DFT results

Q: What does PBE give for B1 Cr1 Fe1 [No. 69] (lattice fixed to that of MoFeB)?
A: The net spin moment is 0.0 Bohr magnetons per atom.

Q: What does PW91 give for VSn2 [P6422] (+3.6% uniaxial strain along [0001], other dimensions held)?
A: The net spin moment is 0.2 Bohr magnetons per atom.

Q: What does r2SCAN give for a sheet of VCrCl6 (-0.5% uniaxial strain in its plane, at right angles to a shortest lattice vector)?
A: The net spin moment is 0.6 Bohr magnetons per atom.

Task: estimate the r²SCAN+rVV10 result for Re1 S2 Se2 Ti1 [No. 156].
Answer: net spin moment 0.2 Bohr magnetons per atom

Q: What does TPSS give for Cr1 Hf2 N3 [No. 139]?
A: The net spin moment is 0.4 Bohr magnetons per atom.

Q: What does PBEsol give for Mn2 O1 Se1 [No. 166]?
A: The net spin moment is 0.0 Bohr magnetons per atom.

Q: What does r2SCAN give for Mn1 Si2 Zr1 [No. 31]?
A: The net spin moment is 0.5 Bohr magnetons per atom.

Q: What does LDA give for Ag1 Ni1 [No. 156]?
A: The net spin moment is 0.2 Bohr magnetons per atom.

Q: What does PBE give for B3 Co17 Lu2 [No. 166]?
A: The net spin moment is 1.0 Bohr magnetons per atom.

Task: estimate the PBE+U result for Ag1 Mn3 O12 Ru4 [No. 204].
Answer: net spin moment 0.3 Bohr magnetons per atom

Task: estimate the PBEsol result for Cr1 O2 Pd1 [No. 12] (under biaxial strain of +2% in the (001) plane).
Answer: net spin moment 0.0 Bohr magnetons per atom

Q: What does PBE give for Cu5 Ni1 Ti4 [No. 123] (remark: doubtful)?
A: The net spin moment is 0.3 Bohr magnetons per atom.

Measurements on unstrained Fe0.25Co0.25Ni0.25Pt0.25 (alloy, Fm-3m) find a saturation moment per atom of 1.456 μB (50 K, isothermal magnetization curve).
Task: estimate the PW91 result for Co1 Fe1 Ni1 Pt1 [No. 47] (under biaxial strain of +1.6% in the (001) plane).
Answer: net spin moment 1.4 Bohr magnetons per atom

Task: estimate the PBE+U result for Au3 Gd3 Sb4 [No. 220].
Answer: net spin moment 0.0 Bohr magnetons per atom

Task: estimate the r2SCAN result for Cd2 Cr1 Pt2 Ru1 [No. 160].
Answer: net spin moment 1.0 Bohr magnetons per atom

In experiments on Ge1 Mn1 Pd1 (P-62m), the net moment is 1.17 μB/atom (at 6 K).
Q: What does WC give for Ge1 Mn1 Pd1 [No. 189] (spin-polarized, FM)?
A: The net spin moment is 1.1 Bohr magnetons per atom.